{"compound": "Fe4InGa", "space_group": "P-3m1", "system": "1 + 1 superlattice", "method": "GGA-PBEsol", "c13 [GPa]": 94.99, "c33 [GPa]": 263.1, "c44 [GPa]": 58.86, "largest local magnetic moment (spin contribution) [μ_B]": 2.269, "magnetocrystalline anisotropy energy E_MCA (positive favors an easy axis) [meV/atom]": -0.056, "magnetocrystalline anisotropy energy density (positive for an easy axis) [MJ/m³]": -0.691}
{"compound": "Ca6SeTeS4", "space_group": "C2", "method": "HSE", "E_f [eV atom⁻¹]": -2.2}
{"compound": "AuWZr2", "space_group": "P4/mmm", "method": "vdW-DF3-opt1", "remark": "doubtful: it includes the strain energy of another functional's geometry", "E_f [eV atom⁻¹]": -0.3}
{"compound": "SnAu2Ag2GeO4", "space_group": "C2", "system": "SL with (m, n) = (1, 1)", "method": "GGA-PBEsol", "m_h* (harmonic average over directions) [mₑ]": 0.411}
{"compound": "Ag2BaGe2", "space_group": "I4/mmm", "measured": "a = 4.58, c = 10.69 Å (diffraction)", "method": "r²SCAN", "lattice parameter along the a axis [angstrom]": 4.627, "c [angstrom]": 10.72, "density [g/cc]": 7.209, "mean nearest-neighbour distance [angstrom]": 2.792, "average distance between Ba and its 16 nearest neighbours [angstrom]": 3.523}
{"compound": "Co2RuFeSc8", "space_group": "P422", "system": "SL with (m, n) = (1, 1)", "method": "r²SCAN", "mean atomic volume [Å^3/atom]": 19}
{"compound": "BiUTe", "space_group": "P4/nmm", "measured": "saturation moment per atom 0.7333 μB (single crystal, along c, 2 K, VSM magnetisation against field)", "method": "HSE", "net magnetization [μ_B/atom]": 1.0}
{"compound": "Ag2BaAs2", "space_group": "I4/mmm", "measured": "a = 4.603, c = 10.867 Å (single crystal, 295 K, single-crystal and powder X-ray diffraction)", "method": "r²SCAN", "density [g/cc]": 7.100, "mean nearest-neighbour distance [angstrom]": 2.835, "lattice parameter along the a axis [angstrom]": 4.571, "c [angstrom]": 11.26, "average distance between As and its 5 nearest neighbours [angstrom]": 2.713}